DFT results

Compound; Space group; Case; Functional; Result; lab value
Cr2PAs; P-6m2; at a pressure of 1.5 GPa; PBEsol; "electronic DOS in a window of about ±0.2 eV centered on the Fermi energy 0.688 states/eV per atom; spin polarization near the Fermi level 23.88 %; largest local spin magnetic moment μ_spin 2.012 Bohr magnetons"; -
TaMo2CrN4; P-6m2; -; MACE-MPA-0 (machine-learned potential); atomic volume 9.9 Å³ per atom; -
Zn2HgCdTe4; I-4; ε_[110] = +0.75%, uniaxial; HSE06@PBE; calculated band gap 1.31 eV; -
ZrHfSr2O6; P4/mmm; -; LDA; atomic volume 13.6 Å³ per atom; -
SnZrS4; -; 2D sheet; PW91; ionization energy 6.66 eV; -
FeSi-type ruthenium monosilicide; -; under biaxial strain of -0.75% in the (110) plane; PBE; atomic volume 13.1 Å³ per atom; -
Ti4VCN4; R3m; +0.5% uniaxial strain along [0001]; PBE; "a-axis lattice constant 2.992 Å; c lattice constant 36.85 Å; crystallographic density Dx 5.412 g/cc; mean nearest-neighbour (NN) spacing 2.107 Å; smallest first-neighbour distance of carbon 2.072 Å; longest C bond length in the first coordination shell 2.121 Å"; -
GaGe; I-4m2; -; PBE+SOC; formation enthalpy 0.14 eV/atom; -
CdHgSSe; R3m; at 4 GPa; PBEsol; atomic volume 25.2 Å³ per atom; -
FeNi2Cs5O6; I-42d; -; r2SCAN; total magnetic moment per atom 0.07 μB/atom; -
hexagonal Na3Sb; P63/mmc; +2% uniaxial strain along [1-100]; PBEsol; atomic volume 29.1 Å³ per atom; unstrained Na3Sb (P63/mmc): volume 29.48 Å³/atom (diffraction)
Y4PO4Cl; C2/m; -; SevenNet-l3i5 (machine-learned potential); atomic volume 17.5 Å³ per atom; -